Simulation summary

- ordered Mg0.75Cd0.25S (space group P-43m, cubic), -1.5% uniaxial strain along [001]: LDA average volume per atom 22.8 Å^3/atom
- ordered Ga0.625Al0.375Sb0.5As0.5 (space group Amm2, orthorhombic), -3% uniaxial strain along [100]: PET-OMat-S (machine-learned potential) average volume per atom 26.4 Å^3/atom
- ordered AlAs0.2Sb0.8 (space group Imm2, orthorhombic), at 1 GPa: PBEsol average volume per atom 27.5 Å^3/atom
- orthorhombic tridymite (silica) (space group C2221, orthorhombic): r²SCAN average volume per atom 14.9 Å^3/atom; vs expt.: volume = 15.08 Å³/atom (diffraction)
- YP2 (space group P6/mmm): MACE-MPA-0 (machine-learned potential) average volume per atom 18.6 Å^3/atom
- CuSi (space group Immm): HSE06 average volume per atom 14.1 Å^3/atom
- SrTe (space group P63/mmc): r²SCAN average volume per atom 38.2 Å^3/atom
- In2Al4N5As (space group Cm): SOGGA11 average volume per atom 13.6 Å^3/atom